Simulation summary

Task: estimate the Stillinger-Weber (force field) result for CdHgS3Zn (space group #156) (ε_biax = -1% in the (0001) plane).
Answer: strain-induced change in total energy 2.051 meV atom⁻¹ and average in-plane normal stress (+ tensile, − compressive) -1.436 GPa

Task: estimate the DFT (r2SCAN) result for Cl3CsCu2 (space group #63).
Answer: unit-cell parameter a 9.812 Å, b lattice parameter 12.21 Å, c lattice constant 5.262 Å, ρ_calc 3.859 g/cc, mean nearest-neighbor separation 2.509 Å and min. Cs–1NN distance 3.502 Å
As measured, it has a = 9.49, b = 11.88, c = 5.61 Å (diffraction, on the paper's own axes).

Q: What does DFT-PBEsol give for CsORb (space group #216) (ε_biax = -0.5% in the (001) plane) (remark: without LO-TO splitting)?
A: The highest optical phonon frequency at Γ is 159 cm-1.

Q: What does r2SCAN+D4 give for BiSbSe3 (space group #160)?
A: The reciprocal of the direction-averaged inverse hole effective mass is 0.288 mₑ.

Task: estimate the MACE-MPA-0 (machine-learned potential) result for GeMgO6Sc2 (space group #14).
Answer: enthalpy of formation -2.95 eV per atom

Q: What does DFT-PBEsol give for rock-salt NaF (space group Fm-3m)?
A: The ρ_calc is 2.782 g/cc, the mean nearest-neighbor separation is 2.323 Å, the unit-cell parameter a is 4.646 Å and the average distance from the F site to its 6 nearest neighbors is 2.323 Å.
In experiments on NaF (Fm-3m), the density is 2.8045 g/cm³ (NaCl structure, 295 K) and a = 4.633 Å (cubic, 298 K, asymmetric X-ray film method).

Task: estimate the DFT (r2SCAN) result for Co2GeSi (space group #4) (remark: without LO-TO splitting).
Answer: highest optical phonon frequency at Γ 424 cm-1

Q: What does DFT-PBE give for rhombohedral Sb (space group R-3m) (at 3 GPa) (remark: doubtful)?
A: The DOS near EF (about ±0.2 eV) is 0.116 states/eV per atom.

Task: estimate the DFT-PBE result for GeS (space group Fm-3m) (on the lattice of GeSe).
Answer: mean nearest-neighbor separation 2.830 Å and average distance from the S site to its 6 nearest neighbors 2.830 Å

Task: estimate the rev-vdW-DF2 result for Ba2BiTaO6 (space group Pmm2).
Answer: ρ_calc 7.151 g/cc, mean nearest-neighbor separation 2.137 Å, unit-cell parameter a 4.074 Å, b lattice parameter 7.987 Å, c lattice constant 5.427 Å and average distance from the Ba site to its 6 nearest neighbors 2.804 Å

Q: What does SevenNet-0 (machine-learned potential) give for GeHfO8SiZr (space group #119)?
A: The bulk modulus B0 is 200 GPa.

Task: estimate the DFT (LDA) result for AuB3P3 (space group #6).
Answer: average volume per atom 16.0 Å^3/atom